Lu₂GaAlO₆ in C2/m by GGA-PBEsol → calculated band gap 3.60 eV
NaAuClI in Pmm2 by PBE+D3(BJ) (remark: doubtful) → mean distance to the nearest neighbour 2.669 Å
SiO2 in P6422 by GGA-PBEsol (remark: without LO-TO splitting) → highest zone-center phonon 1179 cm-1 [experimental value: SiO2 (P42/mnm): highest zone-centre phonon = 966.2 cm⁻¹ (Raman)]
Pb3Si7 in I-4m2 by LAK (remark: doubtful: it includes the strain energy of another functional's geometry) → formation energy 0.21 eV/atom
NaCd₃ in Pm3̄m by AM05 (remark: without LO-TO splitting) → highest zone-center phonon 219 cm-1
LiPdMnF₆ in P4₂nm by r²SCAN → magnetic moment 0.44 μB/atom
wurtzite SiGe in P63mc, -3.6% uniaxial strain along [0001] by MACE-MPA-0 (machine-learned potential) → lowest optical phonon at the zone centre (negative if imaginary) 90.17 cm⁻¹
LaLuAl₂O₆ in P2₁/c by r²SCAN → mean distance from the La site to its 4 nearest neighbours 2.361 Å
MnFe₂CoNi₈ in P4/mmm by GGA-PBE → volume 11.2 Å³/atom
Ag₂GeS₃ in Cmc2₁ by GGA-PBEsol → volume 21.6 Å³/atom [experimental value: volume = 22.06 Å³/atom (diffraction)]
KNaFeF₄ in Amm2 by GGA-PBEsol (remark: doubtful) → largest spin moment on one atom 3.235 μB
Mg3ZnS4 in Pm-3m by r2SCAN0 (remark: doubtful: the step to a band edge, which was taken from another method's bands, may not hold here) → calculated smallest direct gap 2.447 eV